DFT results

We ran PBE on ZrTiO4 (Pmn21) (-0.5% biaxial strain in the (001) plane) and found that its calculated min. direct gap is 2.173 eV. Measurements on unstrained ZrTiO4 (alloy, Pbcn) find a band gap of 3.65 eV (diffuse reflectance at room temperature).
When Ir$_8$GeSi$_7$ (Cm) is calculated with WC (remark: doubtful: it includes the strain energy of another functional's geometry), the heat of formation is -0.7 eV per atom.
When rutile TaO2 (P42/mnm) (+1% biaxial strain in the (001) plane) is calculated with PET-MAD-S 1.6 (machine-learned potential), the volume is 12 Å^3/atom. Experiment gives unstrained TaO2 (I41/a) a volume of 11.31 Å³/atom (diffraction).
When ZrTi$_5$N$_6$ (C2/m) (+1.2% axial strain in the [010] direction) is calculated with PBEsol, the longest Zr bond length in the first coordination shell is 2.197 angstrom and the strain averaged over the two transverse directions is -0.301 %.
We ran HSE06@PBE on an atomically thin sheet of HfSn$_3$S$_8$ (biaxial in-plane strain ε = +2%) and found that its VBM depth below vacuum is 7.4 eV.
When GeSiS$_4$ (I$\bar{4}$) (ε$_{biax}$ = +2% in the (001) plane, all other strains zero) is calculated with PBEsol, the hole eff. mass (directional harmonic avg.) is 1.191 m0, the E(ε) − E(0) is 2.102 meV/atom and the mean biaxial stress (tension positive) is 0.823 GPa.
When Mo4Se3S5 (Cm) (-3.6% biaxial strain in the (100) plane, other dimensions held) is calculated with GFN1-xTB (tight binding) (remark: doubtful: it relaxed to a cell whose proportions differ from the given one's by over 8%), the calculated bandgap energy is 1.2 eV.
When Pb$_3$SnNb$_2$O$_9$ (P4/mmm) is calculated with vdW-DF2, the electronic DOS in a window of about ±0.4 eV centered on the Fermi energy is 0.291 states/eV per atom.
We ran rSCAN on La$_2$FeScO$_6$ (R$\bar{3}$) (+3% axial strain in the [0001] direction) and found that its maximum spin magnetic moment on a single atom is 4.107 μ_B.
When NbMo (Pm$\bar{3}$m) is calculated with MS2, the electronic DOS in a window of about ±0.2 eV centered on the Fermi energy is 0.572 states/eV per atom and the average Fermi velocity is 8.562 10⁵ m/s.
When LiTl$_2$InF$_6$ (Fm$\bar{3}$m) (+2% strain along [001], no Poisson relaxation) is calculated with r2SCAN, the average high-frequency dielectric constant is 2.904, the isotropically averaged refractive index n(λ → ∞) is 1.704 and the n$_e$ − n$_o$ is -0.003.
When TlSe-type KInS$_2$ is calculated with PBEsol, the total (electronic + ionic) dielectric constant is 9.
We ran AM05 on cubic vanadium(IV) carbide and found that its volume is 9 Å^3/atom. Experiment gives it a volume of 9.14 Å³/atom (diffraction).
We ran PBE on Mn$_3$Co$_3$Sn$_2$ (Amm2) (ε$_{biax}$ = -3% in the (001) plane, all other strains zero) and found that its electronic DOS in a window of about ±0.2 eV centered on the Fermi energy is 1.183 states/eV per atom, its spin polarization near the Fermi level is -28.63 %, its maximum spin magnetic moment on a single atom is 2.096 μ_B, its E(ε) − E(0) is 21.17 meV/atom and its mean biaxial stress (tension positive) is -8.597 GPa.
We ran PET-MAD-S 1.6 (machine-learned potential) on Hf$_2$MoN$_3$ (P$\bar{3}$m1) and found that its volume is 11 Å^3/atom.
When Ag3AuCu2Sn2 (Amm2) is calculated with PET-OMat-S (machine-learned potential) (remark: without LO-TO splitting), the highest optical phonon frequency at Γ is 165 cm⁻¹.
We ran Stillinger-Weber (force field) on Cd$_6$SSe$_3$Te$_2$ (P3m1) and found that its volume is 29 Å^3/atom.
When CoAl (cobalt monoaluminide) (R$\bar{3}$m) (biaxial ε$_∥$ = +2%, (0001) plane) is calculated with PBEsol, the a is 2.736 angstrom, the c is 11.38 angstrom, the density ρ is 5.804 g/cm^3, the average nearest-neighbour interatomic distance is 2.468 angstrom, the minimum first-shell distance around Al is 2.468 angstrom and the longest Al bond length in the first coordination shell is 2.736 angstrom. Experiment gives unstrained CoAl (B2, Pm-3m) a density of 6.14 g/cm³ (from lattice parameters).
We ran rVV10 on Re$_2$SSe$_3$ (P3m1) and found that its electronic DOS in a window of about ±0.2 eV centered on the Fermi energy is 0.705 states/eV per atom.
We ran HSE06@PBE on HfO$_2$ (hafnium(IV) oxide) (P4$_2$/nmc) (-1% axial strain in the [001] direction) and found that its calculated bandgap energy is 6.4 eV. Experimentally, unstrained HfO2 (phase not stated) has a band gap of 5.8 eV (approximate).
When an atomically thin sheet of WMoSe$_4$ (biaxial in-plane strain ε = +2%) is calculated with r2SCAN, the average nearest-neighbour interatomic distance is 2.545 angstrom, the thickness t measured between outermost atomic centres is 3.276 angstrom, the minimum first-shell distance around Se is 2.542 angstrom and the longest Se bond length in the first coordination shell is 2.556 angstrom.
We ran PBE on WP (tungsten monophosphide) (I4$_1$md) (+3% axial strain in the [100] direction) and found that its electronic DOS in a window of about ±0.2 eV centered on the Fermi energy is 0.522 states/eV per atom and its average Fermi velocity is 4.888 10⁵ m/s.
When TaNbN$_2$ (Pm) (biaxial ε$_∥$ = -1%, (001) plane) is calculated with PBE, the electronic DOS in a window of about ±0.4 eV centered on the Fermi energy is 0.094 states/eV per atom, the E(ε) − E(0) is 5.241 meV/atom and the mean biaxial stress (tension positive) is -7.585 GPa.
When ZrMoS$_4$ (P$\bar{6}$m2) is calculated with GFN1-xTB (tight binding) (remark: doubtful: it relaxed to a cell whose proportions differ from the given one's by over 8%; without LO-TO splitting), the highest optical phonon frequency at Γ is 366 cm⁻¹.